Simulation summary

According to MACE-MPA-0 (machine-learned potential), Ti₃WNi₂ in P4/mmm has a G_Hill of 46.75 GPa, an E_VRH of 127.4 GPa, a single-crystal elastic constant C11 of 211.8 GPa, a single-crystal elastic constant C12 of 142.8 GPa, a single-crystal elastic constant C13 of 114.5 GPa and a single-crystal elastic constant C33 of 219.9 GPa.

According to HSE, VAu3 in P4/nmm has a calculated bandgap energy of 0.00 eV.

At the GGA-PBEsol level, TaTi₂SiC₄ in P3m1 (uniaxial [0001] strain of -1.6%) shows a minimum optical phonon frequency ω_min at the Γ point (imaginary modes negative) of 78.42 cm-1.

According to GGA-PBEsol, WPdCo in Cmcm has a minimum optical phonon frequency ω_min at the Γ point (imaginary modes negative) of 90.64 cm-1.

At the HSE level, Ta₂Li in P2₁/m (P = 10 GPa) shows a calculated bandgap energy of 0.00 eV.

At the MACE-MPA-0 (machine-learned potential) level, Sr2CaWO6 in I4/m shows a mean atomic volume of 14.4 Å3/atom. As measured, Sr2CaWO6 (P21/c) has a volume of 13.84 Å³/atom (293 K, diffraction).

At the AM05 level, In5N2P2As in R3m shows a mean atomic volume of 22.2 Å3/atom.

According to r²SCAN, Pb₃Sn₂S₃Se₂ in R3m (P = 0.5 GPa) (remark: doubtful: the cells may differ in a second way, such as a distortion that only some of them made, so their differences needn't come from the stated change) has an average nearest-neighbor distance of 2.953 Å, a distance from selenium to the closest atom in its first coordination shell of 3.023 Å and a maximum distance from Se to its first-shell neighbors of 3.033 Å.

At the LDA level, TlSe-type InGaTe₂ shows a mean atomic volume of 28.1 Å3/atom.

At the r²SCAN level, Ta₃W₂Rh in P4/mmm shows a mean atomic volume of 16.5 Å3/atom.

According to GGA-PBEsol, Bi₂SnTe in I-42d has a minimum optical phonon frequency ω_min at the Γ point (imaginary modes negative) of -38.81 cm-1.

At the AM05 level, ScNi₄Sb in F-43m shows a calculated bandgap energy of 0.00 eV.

According to LDA, MgScNO in P4/mmm has a calculated bandgap energy of 0.77 eV.

At the GGA-PBEsol level, ZnGa₂O₄ spinel (+3% axial strain along [110] at fixed cross-section) shows a calculated bandgap energy of 2.23 eV.

According to r²SCAN, InAlPSb in Pmc21 has a minimum optical phonon frequency ω_min at the Γ point (imaginary modes negative) of 37.48 cm-1, a mean κ_lat (T = 300 K) of 17.83 W/m-K and a lattice thermal conductivity (κ_xx + κ_yy + κ_zz)/3 at 300 K with one isotope per element of 17.96 W/m-K.

According to HSE12s+SOC, AlZn in Cm (using the AlCu cell parameters) has a calculated bandgap energy of 0.00 eV.